Formula & Space group & Case & Method & Remark & Result & experiment \\
\hline
hexagonal Ag1 Cs1 Te1 & No. 187 & - & PET-MAD-S 1.6 (machine-learned potential) & - & elastic constant C44 10.68 GPa; Poisson's ratio (Hill average) 0.268; longitudinal speed of sound in a polycrystal 2.907 km/s; transverse speed of sound in a polycrystal 1.638 km/s; elastic Debye temperature 161.7 K & - \\
trigonal Se6 Ta1 Ti1 Zr1 & No. 156 & (0001) in-plane biaxial strain of +1.5% & rVV10 & - & volume 24.2 Å³ per atom & - \\
tetragonal Ga1 Ir1 Mg1 & No. 107 & (001) in-plane biaxial strain of +2% & r2SCAN meta-GGA & - & density of states within about 0.2 eV of the Fermi level 0.437 states/eV per atom; mean Fermi velocity 3.508 10⁵ m/s; energy relative to the unstrained cell 8.246 meV/atom; mean in-plane stress, positive in tension 3.955 GPa & - \\
hexagonal Cu1 Ga1 Pt1 & No. 194 & - & MACE-MPA-0 (machine-learned potential) & - & volume 14.0 Å³ per atom & - \\
orthorhombic Co1 Mo2 Rh1 & No. 47 & +3.6% strain applied along the [001] axis & r2SCAN meta-GGA & - & density of states within about 0.2 eV of the Fermi level 0.598 states/eV per atom; mean Fermi velocity 4.662 10⁵ m/s; uniaxial stress, positive in tension 13.32 GPa & - \\
orthorhombic Ag3 Al2 Au3 Ga1 Y3 & No. 44 & - & DFT (PBEsol) & - & longest distance from Ag to its first shell of neighbours 3.633 Å & - \\
rhombohedral Pb4 Sn1 Te5 & No. 166 & (0001) in-plane biaxial strain of -3%, no out-of-plane cell relaxation & r2SCAN meta-GGA & - & calculated smallest direct gap 0.673 eV & Pb0.8Sn0.2Te (alloy, Fm-3m): band gap = 0.21 eV (300 K, p-type, electrolyte contact, near-surface region, capacitance-voltage extrapolation) \\
CsInBr3 & Fm-3m & - & HSE06 hybrid DFT & - & calculated band gap 0.94 eV & - \\
monoclinic Ag3 Au1 In2 & No. 6 & - & r2SCAN meta-GGA & - & lattice constant a 5.024 Å; lattice constant b 3.212 Å; lattice constant c 7.328 Å; density 10.87 g/cm³; mean distance to the nearest neighbour 2.898 Å; β of the conventional cell 104.2 ° & - \\
cubic In2 Li1 Pt1 & No. 225 & - & DFT (PBEsol) & - & volume 17.3 Å³ per atom & - \\
ZrPt2 & Immm & - & HSE06 hybrid DFT & without LO-TO splitting & highest zone-center phonon 165 cm⁻¹ & - \\
tetragonal Mg1 S1 Te4 Zn4 & No. 82 & - & DFT (PBEsol) & - & static dielectric constant 10.7 & - \\
ScHfCu4 & P4/mmm & - & DFT (PBEsol) & - & phonon-limited resistivity at 300 K 27.0 μΩ cm & - \\
tetragonal N1 O1 Ta1 & No. 109 & (001) in-plane biaxial strain of -0.75% & B3LYP & - & calculated smallest direct gap 3.028 eV & unstrained N1 O1 Ta1 (C2/m): smallest direct gap = 2.59 eV (powder, optical) \\
Zr4C2AsSe & P-6m2 & - & r2SCAN meta-GGA & - & formation energy -1.30 eV per atom & - \\
rhombohedral Ca3 S4 Sb2 Te2 & No. 166 & - & r²SCAN+rVV10 & - & lattice constant a 4.083 Å; lattice constant c 60.01 Å; density 4.296 g/cm³; mean distance to the nearest neighbour 2.884 Å & - \\